Crystal & Space group & Case & experimental value & Theory & Remark & Result \\
\hline
Mo2W & No. 69 & (001) biaxial strain, ε = +1.5% & - & SevenNet-l3i5 (machine-learned potential) & without LO-TO splitting & maximum zone-center phonon frequency (no LO-TO splitting) 215 cm^-1 \\
CdI2 & - & sheet & - & HSE & - & theoretical Eg (direct) 3.726 eV \\
Al4Te2SeS & No. 156 & - & - & PET-OMat-S+D3(BJ) (machine-learned potential) & - & Hill shear modulus 16.79 GPa; Young's modulus (Voigt–Reuss–Hill average) 41.82 GPa; C11 77.69 GPa; C12 20.08 GPa; C13 10.45 GPa; C33 33.19 GPa \\
rutile SnO2 & No. 136 & ε_[100] = -1.5%, uniaxial & - & GGA-PBE & - & softest optical mode frequency at q = 0 (negative if unstable) 116.9 cm^-1 \\
Bi5SbSeTe8 & - & sheet, uniaxially strained by +1.5% along a shortest lattice vector & - & GGA-PBEsol & - & VBM depth below vacuum 5.31 eV \\
C14 Os2Zr & - & (0001) biaxial strain, ε = +2.4% & unstrained Os2Zr (P63/mmc): volume = 16.57 Å³/atom (diffraction) & PET-MAD-S 1.6 (machine-learned potential) & - & average volume per atom 17.2 Å³ per atom \\
Sn3Ag & No. 221 & [001]–[110] shear strain: +1.5% & - & GGA-PBEsol & doubtful & density of electronic states g(E) within roughly 0.2 eV on either side of the Fermi level 0.385 states/eV per atom \\
TiHfN & No. 65 & - & - & GGA-PBEsol & - & average volume per atom 13.5 Å³ per atom \\